{"formula": "(100) monoclinic Ag5Cu3 surface", "sg": "C2/m", "case": "4.5 Å thin film", "xc": "HSE06", "remark": "doubtful: it includes the strain energy of another functional's geometry", "surface formation energy [J m⁻²]": 1.0}
{"formula": "(010) monoclinic K2CaSn2S4 surface", "sg": "C2/m", "case": "4.0 Å thin film", "xc": "N12-SX", "calculated lowest direct bandgap [eV]": 2.231}
{"formula": "Ti2Pt3Zn2", "sg": "R-3m", "xc": "PBEsol", "V/N [Å^3/atom]": 16}
{"formula": "güggenite (MgCu2O3)", "case": "C on the O site (CO) (4-fold site), 1/24 substitution", "xc": "r²SCAN", "unit cell dimension a [angstrom]": 4.081, "unit-cell parameter b [angstrom]": 9.289, "cell length c [angstrom]": 3.158, "average bond length at the dopant site (4 nearest neighbors) [angstrom]": 1.952, "per-atom volume change ΔV/V0 [%]": 0.167}
{"formula": "tetragonal ThNAt", "sg": "P4/nmm", "case": "O on the N site (ON), 1/8 substitution", "xc": "r2SCAN+D3(BJ)", "unit cell dimension a [angstrom]": 4.118, "cell length c [angstrom]": 9.655, "average bond length at the dopant site (4 nearest neighbors) [angstrom]": 2.402, "per-atom volume change ΔV/V0 [%]": -0.975}
{"formula": "tetragonal MgNi3", "sg": "P-4m2", "case": "neutral Mg antisite on the Ni site (MgNi) (16-fold site), supercell of 24 atoms", "xc": "HISS", "D(E) averaged from about 0.4 eV below to about 0.4 eV above EF [states/eV per atom]": 0.560}
{"formula": "hexagonal TiCoAl", "sg": "P-62m", "xc": "PBEsol", "c13 [GPa]": 122.1, "c33 [GPa]": 205.4, "c44 [GPa]": 94.82, "maximum local spin moment [Bohr magnetons]": 0.244, "Hill-averaged Poisson ratio": 0.327, "longitudinal wave velocity of the polycrystalline aggregate [km/s]": 6.702}
{"formula": "cubic barium iron tantalate (Ba2FeTaO6)", "sg": "Fm-3m", "case": "Mn on the Fe site (MnFe), 1/4 substitution", "xc": "r2SCAN+rVV10", "remark": "not the ground state", "net spin magnetization integrated over the cell [Bohr magnetons]": 18.93, "maximum local spin moment [Bohr magnetons]": 4.082}
{"formula": "monoclinic ordered Mg0.4Cd0.6Te", "sg": "Cm", "case": "In on the Cd site (InCd) (site 1 of 3), 1/9 substitution", "xc": "HSE06", "calculated largest eigenvalue gap in the neighborhood of the Fermi level [eV]": 1.729, "calculated HOMO-LUMO gap [eV]": 0.000, "experiment": "Mg0.4Cd0.6Te (alloy, F-43m): band gap 2.35 eV (film, 5 K)"}
{"formula": "orthorhombic La2IrAu3Al4", "sg": "C222", "case": "Ga on the Au site (GaAu) (4-fold site), 1/9 substitution", "xc": "vdW-DF-C09", "remark": "doubtful: the average over energy may be far from the value at the Fermi level itself, and can even change the other way", "D(E) averaged from about 0.4 eV below to about 0.4 eV above EF [states/eV per atom]": 0.570}
{"formula": "Sc4InAl2N7", "sg": "Cm", "case": "neutral N vacancy (site 5 of 7), 42-atom cell, from the pure elements", "xc": "HSE06", "formation enthalpy [eV]": 3.7}
{"formula": "(11-20) rhombohedral Au3Sb2 surface", "sg": "R-3m", "case": "5.9 Å thin film", "xc": "vdW-DF3-opt1", "calculated electronic band gap [eV]": 0.0}